- (001)-oriented CuNi surface in C2/m, No. 12, slab thickness = 8.4 Å: EAM (force field) surface energy 2.70 J/m²
- Ga2TeSe in P63mc, No. 186, neutral Te monovacancy, 32-atom host supercell: r²SCAN+D3(BJ) mean outward shift of the defect site's first shell of neighbours -0.237 Å, largest shift of a host atom 0.250 Å
- MoWTa2N4 in Cm, No. 8: BLYP density of states within about 0.2 eV of the Fermi level 0.659 states/eV per atom
- (11-20)-oriented Zn2CdMgO4 surface in P3m1, No. 156, slab thickness = 6.5 Å: DFT (LDA) theoretical band gap 1.46 eV
- Zn8Cd2TeS5Se4 in Pm, No. 6: Stillinger-Weber (force field) volume 22.8 Å³ per atom
- AlScGaInO6 in Cm, No. 8: SCAN (remark: doubtful: it includes the strain energy of another functional's geometry) energy of formation -2.68 eV per atom
- SnSiO4 in Cmmm, No. 65, N dopant on an O site (4-fold site), doped with 6.25% nitrogen: DFT (r2SCAN) lattice constant a 6.266 Å, lattice constant b 6.454 Å, lattice constant c 2.959 Å, mean distance from the doped site to its 4 nearest neighbours 2.058 Å, change in volume per atom 0.930 %
- magnesium dicarbide in I4/mmm, No. 139: DFT (r2SCAN) volume 12.2 Å³ per atom
- columbium carbide, slab model of the (001) surface, about 9 Å thick, with chromium in place of the outermost niobium: DFT-PBEsol net moment 0.41 μB per atom
- AlIn2GaN4 in Pm: HSE03 theoretical band gap 1.44 eV
- (11-20)-oriented Al2GaIn2As5 surface in R3m, No. 160, slab thickness = 8.4 Å: DFT-PBE surface energy 0.51 J/m²
- ZrS2 in P21/c, (010) surface, 9.5 Å film: PBE0@PBE theoretical band gap 2.43 eV [experiment: bulk ZrS2 (P-3m1): band gap 1.82 eV]
- AgAu2Pd3 in Amm2, No. 38: EAM (force field) shear modulus (Hill average) 38.80 GPa, Young's modulus (Hill average) 108.0 GPa, highest zone-centre vibration of the computed cell 179.4 cm⁻¹
- hexagonal trisodium phosphide: DFT-PBE energy of formation -0.35 eV per atom [experiment: formation enthalpy -32 kcal/mol, or -0.347 eV/atom (Na3As type)]
- YBi3Cl12 in Im-3m: DFT (r2SCAN) volume 38.6 Å³ per atom
- Ge2BiSb3Te8 in Pm, No. 6: rev-vdW-DF2 theoretical band gap 0.25 eV
- θ-Al2O3 in C2/m, (001) surface, 10.9 Å film: hybrid DFT (HSE06) theoretical band gap 4.48 eV [experiment: bulk Al2O3 (θ, C2/m): band gap 7.4 eV]
- FeMnTe2 in P-4m2, No. 115: DFT (LDA) density of states within about 0.2 eV of the Fermi level 0.485 states/eV per atom, mean Fermi velocity 4.091 10⁵ m/s, spin polarisation near the Fermi level 40.13 %, largest spin moment on one atom 2.474 μB
- B2PSb in P3m1, (11-20) surface, 3.5 Å film: DFT-PBE surface energy 0.69 J/m²
- orthorhombic NiGe in Pnma: PET-MAD-S 1.6 (machine-learned potential) volume 13.3 Å³ per atom [experiment: volume 13.40 Å³/atom (diffraction)]
- (0001)-oriented yttrium sesquioxide surface in R-3c, No. 167, slab thickness = 5.1 Å: HSE06@PBE ionization potential 4.57 eV
- (100)-oriented RuTaN surface in P4/nmm, No. 129, slab thickness = 4.5 Å: DFT-PBE mean distance to the nearest neighbour 2.053 Å, distance between the film's outermost nuclei 3.138 Å, shortest distance between two atoms 1.961 Å
- La2S3 in Pnma, (010) surface, 6.1 Å film: DFT (LDA) electron affinity 3.47 eV
- Zn2Li2AsP in P-4m2, No. 115: PET-OMat-S (machine-learned potential) volume 16.8 Å³ per atom